Calculated properties

WC run on Se (Pm-3m), (111) surface, 12.9 Å film finished: electron work function = 5.08 eV; vs expt.: Se (grey, P3121): work function 5.9 eV
GGA-PBEsol run on Sc6ZnTe2 (P-62m), Ti substituting for Sc (12-fold site), 1 in 18 finished: substitution energy E_sub = 0.35 eV
r²SCAN run on Sc4ZnS2 (P21/m) finished: lattice parameter a = 3.658 angstrom, lattice parameter b = 12.54 angstrom, c-axis length = 6.246 angstrom
SOGGA11 run on tetragonal CrGaAl₂ (I4/mmm) finished: mean density of states in a window of roughly ±0.4 eV centred on EF = 0.417 states/eV per atom, maximum site-projected spin moment = 1.553 μ_B
HSE run on tetragonal YPt₂Cu (I4/mmm), Lu_Y center, 1 out of 8 finished: mean density of states in a window of roughly ±0.4 eV centred on EF = 0.267 states/eV per atom
DFT-LDA run on Ag3Zn3Ga2 (C2/m), (010) surface, 5.1 Å film (remark: doubtful: it includes the strain energy of another functional's geometry) finished: specific surface energy = 1.32 J/m²
PET-OMat-S+D3(BJ) (machine-learned potential) run on chalcopyrite ZnSnP₂ (I4̄2d), Si_Sn center, 1 out of 8 finished: substitution energy E_sub = -0.31 eV
HSE run on CaSnO3 (R-3), Bi substituting for Sn, 1 in 8 (remark: doubtful) finished: calculated widest band gap in the vicinity of the Fermi level = 1.810 eV; vs expt.: undoped CaSnO3 (R-3): band gap 4.4 eV (powder, optical absorption)
DFT-LDA run on tetragonal MnSi₂ (001) (I4/mmm), 7.3 Å thick film (remark: doubtful: it includes the strain energy of another functional's geometry) finished: specific surface energy = 2.34 J/m²
GGA-PBEsol run on Mg3PdGa2Al3 (P31m), neutral Al vacancy, 27-atom cell finished: mean density of states in a window of roughly ±0.4 eV centred on EF = 0.379 states/eV per atom
HSE12s run on WFe5Al4 (P4/mmm) finished: mean density of states in a window of roughly ±0.2 eV centred on EF = 0.262 states/eV per atom, spin polarisation in the vicinity of the Fermi level = -5.18 %, maximum site-projected spin moment = 3.200 μ_B
HSE run on monoclinic Sc₂V₂O₇ (010) (C2/m), 13.3 Å thick film finished: specific surface energy = 1.08 J/m²
GGA-PBEsol run on cubic BaMg₃ (110) (Fm3̄m), 11.0 Å thick film finished: electron work function = 2.65 eV
HSE run on tetragonal Sr₂HFCl₂ (P4̄m2), I_Cl center, 1 out of 16 finished: substitution energy E_sub = 1.55 eV
PET-OMat-S (machine-learned potential) run on tetragonal La₂Ni₂Sn (100) (P4/mbm), 7.5 Å thick film finished: specific surface energy = 0.93 J/m²
DFT-LDA run on Y3ScAg2 (P4/mmm) (remark: doubtful: it includes the strain energy of another functional's geometry) finished: formation energy = -0.21 eV atom⁻¹